Computed values

MACE-MPA-0 (machine-learned potential) gives rhombohedral NbAgCo3Ni (R3m, no. 160) a formation energy per atom of 0.0 eV atom⁻¹. DFT (PBEsol) predicts that tetragonal YCoAl5 (P4/mmm, no. 123) (uniaxial strain ε = +1% along [100]) has a volume per atom of 17 Å³/atom. OFR2 predicts that L10 FePt (P4/mmm) (at 6 GPa) has a density of states within about 0.2 eV of the Fermi energy of 0.586 states/eV per atom, a mean Fermi velocity ⟨vF⟩ of 5.578 10⁵ m/s, a spin polarization near the Fermi level of -36.69 % and a maximum local spin moment of 2.918 μB. Experimentally, FePt (P4/mmm) has an ordered moment of 2.8 μB (for Fe, by neutron diffraction, on a bulk sample). HSE06 hybrid DFT gives NiCN2 (R-3m) (-3% biaxial strain in the (0001) plane) a largest normal-mode wavenumber at the simulation cell's Brillouin-zone center of 2281 1/cm, a maximum local spin moment of 1.637 μB, an elastic strain energy of 12.12 meV per atom and a half-trace of the in-plane stress tensor (compression negative) of -6.727 GPa. r2SCAN+rVV10 predicts that Sn4SiGe5 (Cm) has a density of states within about 0.4 eV of the Fermi energy of 0.041 states/eV per atom. PBEsol+D3(BJ) predicts that monoclinic Cs2Al2P2S (C2/m, no. 12) ((001) plane strained biaxially by -1%) has a calculated minimum direct band gap of 1.853 eV. DFT (PBEsol) predicts that tetragonal HfZrZnIn (I4/mmm, no. 139) (pressure: 5 GPa) (remark: without LO-TO splitting) has a top zone-centre optical mode of 219 1/cm. DFT-LDA predicts that triclinic SrCuAgPbSSe3 (P1, no. 1) (remark: doubtful: it includes the strain energy of another functional's geometry) has a formation energy per atom of -0.6 eV atom⁻¹.